Calculated properties

HSEsol run on Ni₁₀PdMn in C2/m finished: volume = 11.3 Å³/atom
HISS run on GaTlLa₄Mg₂N₂ in I4/mmm finished: volume = 23.3 Å³/atom
r²SCAN run on delafossite CoPdO₂, at 5 GPa finished: volume = 10.0 Å³/atom
Stillinger-Weber (force field) run on Zn₃Se₂S in Cmc2₁ finished: volume = 21.9 Å³/atom
MACE-MPA-0+D3(BJ) (machine-learned potential) run on SbH in Aem2 finished: volume = 20.4 Å³/atom
SCAN+rVV10 run on Heusler ScPd2Sn in Fm-3m finished: volume = 17.2 Å³/atom [measured: volume = 17.19 Å³/atom (diffraction)]
GGA-PBEsol run on HgCd₂MgTe₄ in Pm finished: volume = 34.0 Å³/atom
GGA-PBEsol run on Ni₂CoPtGe₂ in P4mm finished: volume = 12.7 Å³/atom